Simulation summary

r2SCAN meta-GGA run on wolframite-type nickel tungstate finished: formation energy = -1.99 eV/atom [experimental value: formation enthalpy -270.9 kcal/mol (298 K)]
vdW-DF3-opt2 run on lithium azide (LiN₃) (space group C2/m) finished: formation energy = -0.24 eV/atom [experimental value: formation enthalpy 0.028 eV/atom (298 K)]
DFT-LDA run on elpasolite cesium silver antimony chloride finished: formation energy = -1.48 eV/atom
r2SCAN0 run on thallium lead iodide (TlPbI₃) (space group Cmcm) finished: formation energy = -0.82 eV/atom
PBE0 run on tetragonal thallium indium ditelluride (space group I4/mcm) finished: formation energy = -0.49 eV/atom
r2SCANh run on Tl₆SI₄ (space group P4/mnc) finished: formation energy = -0.71 eV/atom [experimental value: formation enthalpy -595 kJ/mol (at 298 K, by electromotive force measurements)]
vdW-DF3-opt2 run on cubic barium titanate finished: formation energy = -3.37 eV/atom [experimental value: BaTiO3 (P4mm): formation enthalpy -394.8 kcal/mol]
revTPSS run on CeCu₂Si₂ (cerium copper silicide) (space group I4/mmm) finished: formation energy = -0.62 eV/atom